Computed values

DFT-r2SCAN gives Li2TaBiO6 (R3) a volume of 11.0 Å³ per atom.
DFT-r2SCAN predicts that SrCu2SiS4 (I-42m) (+2.4% biaxial strain in the (001) plane) has a volume of 19.9 Å³ per atom.
DFT-PBEsol gives CsAu (Cmcm) a volume of 37.6 Å³ per atom. In experiments on CsAu (Pm-3m), the volume is 38.60 Å³/atom (293 K, diffraction).
OFR2 gives Zr4NiCu (P4/mmm) a volume of 18.5 Å³ per atom.
N12 gives CaMg2PdPt (Cmcm) a volume of 20.3 Å³ per atom.
DFT-r2SCAN gives CsC2O2 (C2/m) (+2.4% uniaxial strain along [010]) a volume of 18.9 Å³ per atom.
DFT (LDA) gives Sr2CdO3 (Immm) a volume of 14.8 Å³ per atom.
DFT-HSE06 predicts that MgMnSe2 (Cm) (remark: not the ground state) has a volume of 26.3 Å³ per atom.
MACE-MPA-0 (machine-learned potential) gives NiAs-type AlAs (P63/mmc) a volume of 18.6 Å³ per atom. In experiments on AlAs (F-43m), the volume is 22.67 Å³/atom (diffraction).
MACE-MPA-0+D3(BJ) (machine-learned potential) gives BaZn2Pb3S6 (C2/m) a volume of 24.7 Å³ per atom.
PET-OMat-S (machine-learned potential) predicts that TiGeSi (C2/c) has a volume of 15.2 Å³ per atom.
AM05 predicts that ScZnRhO4 (Imma) has a volume of 11.3 Å³ per atom.
DFT-r2SCAN gives K2TlPO4 (I-42m) a volume of 17.8 Å³ per atom.
DFT-PBEsol predicts that zincblende BN (+1% biaxial strain in the (111) plane) has a volume of 6.0 Å³ per atom. When unstrained BN (F-43m) is measured, the volume is 5.91 Å³/atom (diffraction).
DFT-HSE06 predicts that YScSb2O8 (I-4m2) has a volume of 13.8 Å³ per atom.
r2SCAN+SOC predicts that eta-AuSn4 (Ccce) has a volume of 25.4 Å³ per atom. As measured, AuSn4 (Aea2) has a volume of 24.84 Å³/atom (diffraction).
DFT-HSE06 predicts that HgSnAs2 (I-42d) has a volume of 28.4 Å³ per atom.
DFT-HSE06 predicts that Sr2HfO4 (Pbam) (-3% biaxial strain in the (001) plane) has a volume of 14.2 Å³ per atom.
OFR2 predicts that ordered In0.25Ga0.5Al0.25As (I-42m) has a volume of 23.8 Å³ per atom.
HISS predicts that Hf2Mo2CN2 (Imm2) has a volume of 12.0 Å³ per atom.
DFT-r2SCAN predicts that ordered MgSe0.5S0.5 (P4/mmm) (3 + 3 superlattice) has a volume of 19.0 Å³ per atom.
DFT (LDA) predicts that AlB4P4Sb (I-4) has a volume of 13.9 Å³ per atom.
DFT-r2SCAN predicts that CuNiP (F-43m) has a volume of 12.5 Å³ per atom.
MACE-MPA-0 (machine-learned potential) gives ordered Zr0.5Ti1.5PbO2 (Amm2) a volume of 15.0 Å³ per atom.